CoSn4 (space group #68) by r²SCAN -> formation energy 0.09 eV/atom
Sr3MoO6 (space group R-3), interstitial Co by r²SCAN, against HSE06's band edges -> defect's deepest level, from the nearer band edge 1.90 eV
GeIn2Te (space group #115) by r²SCAN+rVV10 -> shear modulus 21 GPa, Young's modulus 55 GPa
NbMoB3 (space group Cmcm) by r²SCAN -> bulk modulus 307 GPa
Gd2Te3 (space group #115) by r²SCAN -> formation energy -1.62 eV/atom
CuScW2O8 (space group C2/c) by r²SCAN -> density 7.35 g/cm³, energy above competing phases 1 meV/atom, cohesive energy 6.31 eV/atom
Lu5Ga3 (space group P63/mcm), temperature: 1200 by PET-MAD corrected by r²SCAN, by heating in classical dynamics -> temperature of its mean structure's first change of symmetry in dynamics under a potential corrected by DFT 112 K
HfSe3 (space group #11) by r²SCAN+rVV10 -> bulk modulus 39 GPa
BaCl2F2Pb (space group #99) by HSE -> calculated least direct gap 5.27 eV, calculated band gap with spin-orbit coupling 4.68 eV, density 5.68 g/cm³, energy above competing phases 12 meV/atom
(0001) PbRh3Se2Tl surface (space group #166) by r²SCAN+rVV10 -> work function 4.72 eV
wurtzite TeZn (space group #186) by G0W0 with spin-orbit coupling -> calculated band gap 2.34 eV; vs experiment: TeZn (P63mc): band gap = 2.3 eV (nanostructure, micro-photoluminescence of single nanowires at room temperature)
Na2Ni3O5 (space group #12) by r²SCAN+U (remark: the magnetic order is undecided) -> largest atomic moment 1.51 μB, magnetisation 0.00 T, size of the spin polarisation at Fermi level 0.00 %, lead of parallel spins over the best other order -18 meV per magnetic atom
OZr6 (space group #163) by r²SCAN -> net magnetic moment 0.00 μB/atom
In2TeSe (space group P-3m1) by G0W0 with spin-orbit coupling -> calculated band gap 1.08 eV
In2Te5 (space group Cc), (001) surface by r²SCAN+rVV10 -> semilocal electron affinity 3.90 eV, semilocal ionisation energy 5.02 eV
paraelectric Bi2O9SrTa2 (space group #139) by HSE -> calculated band gap 3.50 eV; vs experiment: Bi2O9SrTa2 (Cmc21): band gap = 3.94 eV (photoconductivity)
(103) Ag8BiGa7Mg16Te32 surface (space group #121) by r²SCAN -> surface energy 0.42 J/m2
larnite (Ca2O4Si), site: Ca1 by an estimate of Eu²⁺'s light (r²SCAN+U ΔSCF and a learned potential's force constants, scaled to measurement) -> estimated energy of Eu²⁺'s 5d-4f emission 2.06 eV
(010) CrB-type GeY surface (space group #63) by RPBE -> adsorption energy of H by RPBE -0.35 eV
Na2O4Pd3 (space group #71) by HSE -> calculated band gap 1.97 eV
BePt2V (space group #123) by r²SCAN -> calculated band gap 0.00 eV
CaGa16Mg7Se16Te16 (space group #5) by HSEsol -> formation energy -0.76 eV/atom
(11-1) Ca8Mn3N8 surface (space group #12) by r²SCAN -> surface energy 0.94 J/m2
(20-25) GeLa2Pt3 surface (space group #166) by r²SCAN -> surface energy 0.93 J/m2
AlMg3Sm4 (space group #166) by r²SCAN -> density 5.30 g/cm³, states at Fermi level 1.00 per eV per atom
HfO5Y2 (space group #63) by HSE -> calculated least direct gap 5.96 eV, density 5.87 g/cm³, energy above competing phases 30 meV/atom
CaBe2N2 (space group P-3m1) by a hybrid's calculation of manganese's light (HSE06 ΔSCF on r²SCAN+U's structure, scaled to measurement) -> energy of Mn²⁺'s emission 1.598 eV
(10-10) BaPd5 surface (space group #191) by r²SCAN -> work function 2.80 eV
(111) eta-carbide-type Cu2OTi4 surface by r²SCAN (remark: on the Ti side of (111), with the saddle 0.58 eV below the gas) -> barrier to splitting gaseous H2 in r2SCAN 0 eV
LaCuO3 (space group R-3c) by r²SCAN+rVV10 -> density 7.32 g/cm³, energy above competing phases -49 meV/atom, cohesive energy 5.72 eV/atom
IrTe2 (space group #12) by r²SCAN -> formation energy -0.34 eV/atom
Al2GeZr (space group #123) by r²SCAN -> formation energy -0.36 eV/atom